DFT results

Calculations on Pd5Hf (space group Cmmm, no. 65) with DFT-r2SCAN yield a density of states within about 0.2 eV of the Fermi energy of 0.344 states/eV per atom. With PBEsol+DMFT, we obtain for Ti2V2CN3 (space group Cmmm) a largest persistent d-electron local moment in the paramagnet of 0.393 μ_B, a maximum equal-time d-shell moment of 1.800 μ_B and a QP mass enhancement of 1.457. Calculations on Ba4SeTe3 (space group Cmmm, no. 65) with SevenNet-l3i5 (machine-learned potential) yield a volume per atom of 42 Å³/atom. Calculations on MgNbVO2F8 (space group Cm) (+2.4% uniaxial strain along [100]) with HSE06+D3(BJ) yield a volume per atom of 15 Å³/atom. With DFT-r2SCAN, we obtain for magnesium selenate (MgSeO4) (space group I-4, no. 82) (under biaxial strain of -1.5% in the (001) plane) a total (electronic + ionic) dielectric constant of 4. With AM05, we obtain for Y6C2NO3 (space group C2/m, no. 12) (remark: doubtful: it includes the strain energy of another functional's geometry) an enthalpy of mixing ΔH_mix from the R-3m end members Y2NO and Y2CO of -32.19 meV/atom. With PBEsol+DMFT, we obtain for In3CuRh2 (space group Cmmm, no. 65) a calculated band gap of 0.0 eV. With DFT-r2SCAN, we obtain for Au5Ta (space group P-62m, no. 189) a density of states within about 0.2 eV of the Fermi energy of 0.356 states/eV per atom, a direction-averaged Drude plasma frequency of 4.353 eV, a free-carrier plasma energy in the ab plane of 4.471 eV, a c-axis Drude plasma frequency of 4.106 eV, a bulk resistivity × MFP, directional mean of 16.89 10⁻¹⁶ Ω m² and a (ρλ)_ab of 16.18 10⁻¹⁶ Ω m². With PET-OMat-S (machine-learned potential), we obtain for Ga2CoV (space group P4/mmm, no. 123) a formation energy per atom of -0.2 eV per atom. Calculations on CuAu2Pt3 (space group P-3m1, no. 164) (under uniaxial strain of -1.5% in the [1-100] direction) with HSEsol yield a calculated band gap of 0.0 eV. Calculations on calcium zirconate (CaZrO3) (space group Cmcm, no. 63) with r2SCAN+D3(BJ) yield a formation energy per atom of -3.6 eV per atom. In experiments on CaZrO3 (Pnma), the formation enthalpy is -1767 kJ/mol (298 K, Kubaschewski's thermochemical tables). With PET-OMat-S (machine-learned potential), we obtain for Heusler SnCo2Fe a speed of sound (longitudinal, polycrystalline) of 4.882 km/s, a vt (polycrystal) of 2.244 km/s and a θD from the mean sound velocity of 316.7 K. Calculations on lutetium oxysulfide (Lu2O2S) (space group P63/mmc, no. 194) with DFT-HSE06 yield a calculated lowest direct bandgap of 4.081 eV. Measurements on Lu2O2S (P-3m1) find a band gap of 4.48 eV (powder, diffuse reflectance). With HISS, we obtain for SnHgPb2Se4 (space group P2/m, no. 10) a density of states within about 0.2 eV of the Fermi energy of 0.045 states/eV per atom. With DFT-HSE06, we obtain for NbZrSb (space group I4/mmm, no. 139) a formation energy per atom of -0.7 eV per atom. With r2SCAN0, we obtain for Al3InP2As2 (space group R3m, no. 160) (under biaxial strain of +2% in the (0001) plane) a volume per atom of 23 Å³/atom.